Simulation summary

AsMgO₃ (R-3, no. 148) | PBEsol (remark: doubtful: two programs disagree under PBEsol) | lowest optical-branch frequency at the BZ center (negative for an imaginary mode) 77.22 cm-1
NbO₄Sb (Cmc2₁, no. 36), +1.6% (001) biaxial strain | HSE06 | atomic volume 14.2 Å3/atom; vs experiment: unstrained NbO4Sb (Pna21): volume = 13.47 Å³/atom (diffraction)
CoMg₂O₆Sr₃ (C2, no. 5) | PBEsol | total magnetic moment per atom 0.25 Bohr magnetons per atom
Al₂S₄Sr (I422, no. 97) | PET-OMat-S (machine-learned potential) | atomic volume 24.0 Å3/atom
Al3Ga2Sb2As3 (Cm), -0.5% biaxial strain in the (001) plane | PBEsol | atomic volume 24.9 Å3/atom
Mo₂N (R-3m, no. 166), at a pressure of 8 GPa | r²SCAN | lattice parameter along the a axis 2.857 Å | c-axis lattice parameter 14.86 Å | ρ_calc 9.760 g/cm^3 | average nearest-neighbor distance 2.130 Å | shortest bond length from N to its first coordination sphere 2.130 Å | largest N–ligand distance in the first coordination shell 2.130 Å; vs experiment: Mo2N (phase not stated) at ambient pressure: density = 9.46 g/cm³
HfO₈SrV₂ (C2/m, no. 12) | PET-OMat-S (machine-learned potential) (remark: without LO-TO splitting) | highest-frequency Γ mode without LO–TO splitting 940 cm-1
As₃In₅OS₂ (Pmm2, no. 25) | PBEsol (remark: doubtful: the gap is so narrow that the bands may be inverted) | directional harmonic mean hole mass ⟨1/m_h*⟩⁻¹ 0.234 m₀
In3GaP4 (R3m) | PBEsol (remark: without LO-TO splitting) | highest-frequency Γ mode without LO–TO splitting 357 cm-1
β-cristobalite O₂Si (I-42d, no. 122), applied [110]–[001] shear of +3% | PBEsol | strain energy per atom 0.945 meV/atom | τ_shear 0.673 GPa
NbTaV₃ (Cm, no. 8), at a pressure of 12 GPa | r²SCAN | lowest optical-branch frequency at the BZ center (negative for an imaginary mode) 139.0 cm-1
Cd₂Nb₂S₇ (C2/m, no. 12) | PBEsol | directional harmonic mean hole mass ⟨1/m_h*⟩⁻¹ 0.674 m₀ | VRH shear modulus G 8.55 GPa | Hill-averaged Young's modulus 23.20 GPa | ω_max(Γ) of the simulation cell 428.2 cm-1 | Poisson's ratio (Hill) 0.357 | v_L (polycrystal) 3.216 km s⁻¹
Ir2Cu3Al3 (P-62m) | LDA (remark: doubtful: it includes the strain energy of another functional's geometry) | formation energy from the elements -0.39 eV/atom
Bi2AsSeS (C2/m) | r²SCAN | atomic volume 27.7 Å3/atom
Be₂CdCsO₄Rb (Cm, no. 8) | PBEsol | compression modulus 61 GPa
GaO₄P (I-4, no. 82), uniaxial strain ∥ [110]: +1% | PBEsol+D3 | atomic volume 13.6 Å3/atom; vs experiment: unstrained GaO4P (P3121): volume = 12.74 Å³/atom (293 K, diffraction)
Pb₂Se₃ (R-3m, no. 166) | mBEEF | density of electronic states g(E) within roughly 0.2 eV on either side of the Fermi level 0.542 states/eV per atom
Hg2Zn3S2Te3 (R3m) | PBEsol | compression modulus 52 GPa
F₆Na₈S (R-3, no. 148), at the lattice parameters of Ag₈SF₆ | r²SCAN | lowest optical-branch frequency at the BZ center (negative for an imaginary mode) 37.19 cm-1
Ag₂Mo (R-3m, no. 166) | PET-MAD-S 1.6 (machine-learned potential) | elastic stiffness constant C11 152.8 GPa | elastic stiffness constant C12 220.6 GPa | elastic stiffness constant C13 68.22 GPa | elastic stiffness constant C33 203.7 GPa | elastic stiffness constant C44 11.79 GPa
In₂LiPt (Fm-3m, no. 225) | HSE06 | atomic volume 17.4 Å3/atom
Ca₂IrN₂Rh (Pmmm, no. 47) | rMS-RPBEl | formation energy from the elements -0.43 eV/atom
HgMgS₅Zn₃ (R3m, no. 160) | r²SCAN | calculated bandgap 1.39 eV
IrPt₄ (I4/m, no. 87), uniaxial strain ∥ [110]: +2% | MACE-MPA-0 (machine-learned potential) | lowest optical-branch frequency at the BZ center (negative for an imaginary mode) 83.07 cm-1
Ca3MoO6 (R-3) | HSE06 | atomic volume 13.8 Å3/atom
BiBrCa₄Te₂ (I4/mmm, no. 139), at a pressure of 1 GPa | HSE06 | atomic volume 31.5 Å3/atom
KO₃Ta (Pm-3m, no. 221), uniaxial strain ∥ [001]: -1.2% | LAK | calculated bandgap 2.79 eV; vs experiment: unstrained KO3Ta (Pm-3m): band gap = 3.6 eV (powder, diffuse reflectance absorption spectroscopy)
KBaSrLa3Ca6 (I4mm) | PBEsol | elastic stiffness constant C33 16.12 GPa | elastic stiffness constant C44 15.68 GPa | ω_max(Γ) of the simulation cell 157.1 cm-1 | energy relative to the composition-weighted average of Ba₂SrLa₃Ca₆ and K₂SrLa₃Ca₆ in their I4mm forms 15.16 meV/atom | Poisson's ratio (Hill) 0.266 | v_L (polycrystal) 3.010 km s⁻¹
LaPb₂S₃ (P-3m1, no. 164) | r²SCAN | density of electronic states g(E) within roughly 0.2 eV on either side of the Fermi level 0.571 states/eV per atom
MgYAlGe2 (P3m1) | HSE06 | formation energy from the elements -0.57 eV/atom
Al₂Hf₆Pt (P-62m, no. 189), (11-20) in-plane biaxial strain of -3%, no out-of-plane cell relaxation | PBEsol | density of electronic states g(E) within roughly 0.2 eV on either side of the Fermi level 0.833 states/eV per atom | strain energy per atom 35.47 meV/atom | average in-plane stress (σ_xx + σ_yy)/2 (tensile > 0) -10.21 GPa
beta-GaS, applied [1-100]–[11-20] shear of +1.12% | rVV10 (remark: without LO-TO splitting) | highest-frequency Γ mode without LO–TO splitting 343 cm-1; vs experiment: unstrained GaS (hexagonal layered, P63/mmc): highest zone-centre phonon = 360 cm⁻¹ (300 K, Raman spectroscopy)